DFT results

Formula  Space group  System  Theory  Result  experiment
rock-salt rubidium fluoride  No. 225  -  PBE0  calculated lowest direct bandgap 8.261 eV  band gap 10.3 eV (NaCl structure)
fcc titanium  -  -  PET-MAD-S 1.6 (machine-learned potential)  Hill shear modulus 20.20 GPa; VRH Young's modulus 56.21 GPa; elastic stiffness coefficient c11 94.56 GPa; elastic stiffness coefficient c12 81.69 GPa; elastic stiffness coefficient c44 41.32 GPa  Ti (P63/mmc): shear modulus 43.8 GPa (293 K); Ti (alpha, P63/mmc): Young's modulus 105 GPa (polycrystal)
Rh₃Te₈  No. 148  -2.25% [11̄00] uniaxial strain  GGA-PBE  D(E) averaged from about 0.4 eV below to about 0.4 eV above EF 0.337 states/eV per atom  -
TiMo₂ReS₈  No. 156  -  r²SCAN  magnetic moment per atom 0.1 μB per atom  -
Li₂Fe₂B₂O₇  No. 163  -  r²SCAN  magnetic moment per atom 0.0 μB per atom  -
ScLuO₃  No. 156  -  GGA-PBE  formation energy from the elements -3.5 eV atom⁻¹  -
tantalum carbide  No. 194  -  GGA-PBE  D(E) averaged from about 0.2 eV below to about 0.2 eV above EF 0.433 states/eV per atom  -
HfSi₇C₈  No. 6  -  GGA-PBEsol  calculated E_gap 1.7 eV  -
Sr₂Ag₅Cd₅  No. 187  -  GGA-PBE  volume per atom 24 A^3/atom  -
Pt₂BeAg  No. 225  -  GGA-PBEsol  average band velocity magnitude at EF 9.651 10⁵ m/s  -
Sc2O3  R-3c  on the lattice of Y2O3  GGA-PBEsol  calculated lowest direct bandgap 3.568 eV  unstrained Sc2O3 (cubic, Ia-3): band gap 6.0 eV
elpasolite Rb₂KInF₆  -  -  PET-OMat-S (machine-learned potential)  volume per atom 20 A^3/atom  volume 18.78 Å³/atom (298 K, diffraction)